Simulation summary

When α′-aluminum hydride is calculated with GGA-PBEsol, the calculated largest E_g near the Fermi energy is 2.971 eV and the calculated energy separation between the highest filled and lowest empty states is 2.971 eV. Experiment gives AlH3 (R-3c) an optical gap of 3.72 eV (powder, UV-vis diffuse reflectance absorption edge).
When a neutral Al-on-Ga antisite (next to 2 As and 2 P) in Ga4Al2P3As3 (Pm) (24-atom cell, from the pure elements) is calculated with DFT-LDA (remark: doubtful: it includes the strain energy of another functional's geometry), the formation enthalpy is -0.39 eV.
When VCaAs2O8 (C2/m) is calculated with EV93, the magnetization M is 0.08 μB per atom.
When Cr4BC (I422) is calculated with MN12-SX, the electronic density of states near the Fermi level (within about 0.4 eV) is 0.427 states/eV per atom.
When the (001) surface of ScPdIn2 (Cmcm) (14.5 Å film) is calculated with r2SCAN+D3(BJ)-ATM, the calculated E_g is 0.00 eV.
When GaAl5In2Sb2As6 (Fmm2) is calculated with mBEEF, the directionally averaged hole effective mass (harmonic mean) is 0.207 m_e and the formation energy referenced to the Pmm2 phases of InAl3SbAs3 and InGa3SbAs3 is -2.862 meV atom⁻¹.
We ran DFT-LDA on gold substituting for nickel (Au(Ni)) in InNi3 (P63/mmc) (1 in every 18 substituted) (remark: doubtful: it includes the strain energy of another functional's geometry) and found that its substitutional energy is 0.17 eV.
We ran PET-OMat-S (machine-learned potential) on CoNbTiSi2 (C2/m) and found that its bulk modulus K is 185 GPa.